Task: estimate the r2SCAN result for BiSbTe$_{3}$ (Cc).
Answer: theoretical minimum vertical band gap 0.736 eV

Q: What does HSE06 give for rock-salt ZnO (Fm-3m) (-0.5% biaxial strain in the (001) plane)?
A: The theoretical minimum vertical band gap is 3.923 eV.
When unstrained ZnO (wurtzite, P63mc) is measured, the band gap is 3.2 eV.

Task: estimate the HSE06@PBE result for Föppl-structure lithium peroxide (ε_[11-20] = -0.5%, uniaxial).
Answer: theoretical minimum vertical band gap 4.425 eV
Measurements on unstrained LiO (P63/mmc) find an optical gap of 3.0 eV (powder, 295 K, UV/Vis diffuse reflectance).

Task: estimate the HSE06 result for Mg2Zn2Se3Te (Pm).
Answer: theoretical minimum vertical band gap 2.445 eV